Calculated properties

At the DFT-HSE06 level, orthorhombic Co<sub>3</sub>NiAl<sub>6</sub> [Amm2] (at the lattice parameters of Ru<sub>3</sub>NiAl<sub>6</sub>) shows a theoretical band-gap energy of 0.00 eV.
At the MS-B86bl level, tetragonal Ti<sub>5</sub>IrGa<sub>2</sub> [I4/mmm] shows a theoretical band-gap energy of 0.00 eV.
At the SCAN+rVV10 level, orthorhombic ordered Sn<sub>0.1</sub>Ge<sub>0.1</sub>Si<sub>0.8</sub> [Imm2] (-1% uniaxial deformation along [001]) shows a theoretical band-gap energy of 0.37 eV.
At the DFT-HSE06 level, trigonal Ca<sub>3</sub>Ga<sub>3</sub>Si<sub>2</sub>SbO<sub>14</sub> [P321] (+1.5% equibiaxial strain in (0001)) shows a theoretical band-gap energy of 5.33 eV.
According to rVV10, rhombohedral C<sub>6</sub>H<sub>18</sub>Cr<sub>2</sub>N<sub>12</sub> [R-3] has a theoretical band-gap energy of 1.91 eV.
According to HLE16, SnS2 [P-6m2] has a theoretical band-gap energy of 0.98 eV. Experimentally, SnS2 (2H) has a band gap of 2.18 eV.
According to DD-RSH-CAM, orthorhombic B<sub>8</sub>P<sub>6</sub>SbAs [Amm2] has a theoretical band-gap energy of 1.72 eV.
At the DD-RSH-CAM level, orthorhombic ordered Rb<sub>2</sub>Zr<sub>0.5</sub>Ti<sub>0.5</sub>P<sub>2</sub> [I222] shows a theoretical band-gap energy of 1.56 eV.
At the HSE12s level, monoclinic ordered SnS<sub>0.25</sub>Se<sub>0.75</sub> [C2/m] (-2.4% uniaxial deformation along [001]) shows a theoretical band-gap energy of 0.00 eV. Experimentally, unstrained SnS0.25Se0.75 (alloy, Pnma) has a band gap of 0.94 eV (300 K).
At the DFT-HSE06 level, tetragonal ordered CdSe<sub>0.25</sub>S<sub>0.25</sub>Te<sub>0.5</sub> [I-4] shows a theoretical band-gap energy of 1.50 eV.
At the B3LYP level, tetragonal Cs<sub>2</sub>GeCl<sub>3</sub>Br [I4mm] (at the lattice parameters of Cs<sub>2</sub>SnCl<sub>3</sub>Br) shows a theoretical band-gap energy of 3.15 eV.
At the DFT-r2SCAN level, tetragonal ordered CdS<sub>0.4</sub>Se<sub>0.2</sub>Te<sub>0.4</sub> [I4mm] shows a theoretical band-gap energy of 0.00 eV.
At the LAK level, HfV2NiSi4 [Pm] shows a theoretical band-gap energy of 0.00 eV.
At the HSE12s+SOC level, Pt5Al3 [Cmmm] shows a theoretical band-gap energy of 0.00 eV.
At the DFT-PBEsol level, cubic barium iron tantalate [Fm-3m] (P4/mmm-ordered, unlike-pair fraction 100%) (remark: not the ground state; doubtful: the gap is so narrow that the bands may be crossed or inverted) shows a theoretical band-gap energy of 0.11 eV.
According to DFT-HSE06, tetragonal hafnium monosulfide [I4<sub>1</sub>md] (remark: doubtful) has a theoretical band-gap energy of 0.36 eV.